DFT results

compound & space group & system & functional & remark & result & experiment \\
\hline
Sr2HfPtO6 & No. 225 & - & DFT (r2SCAN) & doubtful & electron effective mass 0.46 m_e & - \\
Ba4CuAuSi6 & Fmm2 & - & DFT (r2SCAN) & - & minimum optical phonon frequency ω_min at the Γ point (imaginary modes negative) 69.19 cm^-1 & - \\
Ni6Al5Si & No. 65 & - & DFT (r2SCAN) & without LO-TO splitting & highest Γ-point phonon frequency 378 cm^-1 & - \\
W2IrRh3Al2 & No. 38 & - & hybrid DFT (HSE06) & - & electronic DOS in a window of about ±0.4 eV centered on the Fermi energy 0.222 states/eV per atom & - \\
NaCl-type tin telluride & - & -2.4% uniaxial strain along [001], other dimensions held & AM05 & - & E_strain 7.997 meV per atom; axial stress under uniaxial loading (tensile positive) -3.550 GPa & - \\
manganese diboride & No. 59 & - & rSCAN & - & total magnetic moment per atom 0.3 μB per atom & MnB2 (AlB2 type, P6/mmm): saturation moment per atom = 0.0833 μB (bulk magnetic measurements) \\
Zn2Ge2PAs3 & No. 1 & +2% uniaxial strain along [100], other dimensions held & DFT (r2SCAN) & - & E_strain 3.557 meV per atom; axial stress under uniaxial loading (tensile positive) 2.601 GPa & - \\
Fe5GaSn2 & No. 139 & - & DFT (PBEsol) & - & longitudinal wave velocity of the polycrystalline aggregate 4.971 km s⁻¹; transverse sound velocity vt of the polycrystalline aggregate 2.450 km s⁻¹; ΘD (elastic) 347.1 K & - \\
Sr2PbH8 & No. 12 & on the lattice of Sr2SnH8 & GW (G0W0 from r2SCAN) & - & calculated Eg 2.8 eV & - \\
SrMgSn2Se4 & Imma & Imma order with 62% unlike pairs & PET-OMAD-S (machine-learned potential) & - & enthalpy of formation -1.0 eV atom⁻¹ & - \\
AuAgC4P4 & No. 13 & - & DFT (PBEsol) & - & average volume per atom 23 A^3/atom & - \\
AlIn3Ga4P6Sb2 & Pm & - & DFT (PBEsol) & - & enthalpy of formation -0.2 eV atom⁻¹ & - \\
La5Ag4Sn & P4/mmm & on the lattice of La5Ag4Al & OFR2 & - & electronic DOS in a window of about ±0.2 eV centered on the Fermi energy 1.027 states/eV per atom & - \\
MgCdS2 & No. 156 & +1% biaxial strain in the (10-10) plane & hybrid DFT (HSE06) & - & calculated Eg (direct) 2.927 eV; hole effective mass (harmonic mean over directions) 0.597 m_e; E_strain 1.269 meV per atom; average in-plane stress (tensile positive) 0.844 GPa & - \\
KRbNaHoF6 & P4/nmm & - & hybrid DFT (HSE06) & doubtful: it includes the strain energy of another functional's geometry & relative energy E_rel (reference: F-43m ordering) 49.15 meV per atom & - \\
B8 aluminum arsenide & - & +2% biaxial strain in the (0001) plane & r2SCAN+D3(BJ) & - & calculated Eg 0.0 eV & unstrained AlAs (F-43m): band gap = 2.16 eV (298 K) \\
NbRuCo4 & No. 216 & +0.75% biaxial strain in the (111) plane & PBEsol+DMFT & - & largest local d moment surviving at long times in the paramagnet 0.546 μB; largest equal-time local magnetic moment of any d shell 1.741 μB; quasiparticle mass renormalisation 1.706 & - \\
Sc8Pt4Cu2ZnCd & No. 10 & - & HISS & - & electronic DOS in a window of about ±0.4 eV centered on the Fermi energy 0.427 states/eV per atom & - \\
HfO3 & No. 63 & -0.5% biaxial strain in the (010) plane & r2SCAN+D3(BJ) & - & a 3.975 Å; b-axis lattice constant 14.46 Å; cell parameter along the c axis 3.192 Å; volumetric mass density 8.200 g/cm3; mean NN distance 1.820 Å; min. O–1NN distance 1.505 Å & - \\
TaWN2 & P-6m2 & -3.6% biaxial strain in the (0001) plane, other dimensions held & DFT (PBEsol) & - & calculated Eg 0.0 eV & - \\
V2Se3SH2 & No. 8 & - & DFT (LDA) & doubtful: it includes the strain energy of another functional's geometry & enthalpy of formation -0.8 eV atom⁻¹ & - \\
lanthanum scandate & No. 167 & on the lattice of LaAlO3 & DFT (r2SCAN) & - & hole effective mass (harmonic mean over directions) 0.795 m_e & - \\
krypton & No. 225 & - & r2SCAN+D4 & - & average volume per atom 45 A^3/atom & - \\
C8H4N2S2 & No. 14 & at 6 GPa & HSE06+D3 & - & average volume per atom 9 A^3/atom & C8H4N2S2 (P21/c) at ambient pressure: volume = 11.69 Å³/atom (153 K, diffraction) \\
Sc5Sb4S & I4/mmm & - & PET-OMat-S (machine-learned potential) & - & GH 35.33 GPa; isotropic Young's modulus in the Voigt–Reuss–Hill (VRH) scheme 90.16 GPa; elastic modulus C11 108.8 GPa; elastic modulus C12 65.17 GPa; elastic modulus C13 24.55 GPa; elastic modulus C33 158.1 GPa & - \\
Cr6PdGa & No. 200 & - & PET-OMat-S (machine-learned potential) & - & longitudinal wave velocity of the polycrystalline aggregate 6.296 km s⁻¹; transverse sound velocity vt of the polycrystalline aggregate 3.163 km s⁻¹; ΘD (elastic) 457.0 K & - \\
AuBGeS4 & No. 82 & on the lattice of AgBGeS4 & MS0 & - & hole effective mass (harmonic mean over directions) 1.563 m_e & - \\
La3RhSe2 & No. 139 & - & PET-OMat-S (machine-learned potential) & - & GH 28.39 GPa; isotropic Young's modulus in the Voigt–Reuss–Hill (VRH) scheme 74.16 GPa; elastic modulus C11 86.75 GPa; elastic modulus C12 56.17 GPa; elastic modulus C13 36.93 GPa; elastic modulus C33 145.4 GPa & - \\
Sr4Pd3Au5Sn2Ge6 & Fmm2 & - & DFT (PBEsol) & - & electronic DOS in a window of about ±0.4 eV centered on the Fermi energy 0.434 states/eV per atom & - \\
SnPt2STe4Se & No. 8 & +4.5% shear strain between [001] and [010] & r2SCAN+D3(BJ) & - & mean NN distance 2.590 Å; min. Te–1NN distance 2.655 Å; maximum distance from Te to its first-shell neighbors 3.617 Å & - \\
Ba3Bi2O7 & No. 139 & +1% biaxial strain in the (001) plane & DFT (r2SCAN) & - & calculated Eg 0.0 eV & - \\
CsLaCdS3 & No. 63 & - & DFT (r2SCAN) & - & enthalpy of formation -1.7 eV atom⁻¹ & - \\